DFT results

crystal, case, theory, remark, maximum zone-center phonon frequency (no LO-TO splitting) [1/cm], expt.
inverse perovskite SnSr3O, -1% [110] uniaxial strain, PBE, without LO-TO splitting, 244, -
cubic TiBaO3, biaxially strained by -2.4% in the (001) plane, rigid-ion Morse (force field), without LO-TO splitting, 676, "unstrained TiBaO3 (tetragonal perovskite, P4mm): highest zone-centre phonon 520 cm⁻¹ (powder, 300 K, Raman spectroscopy)"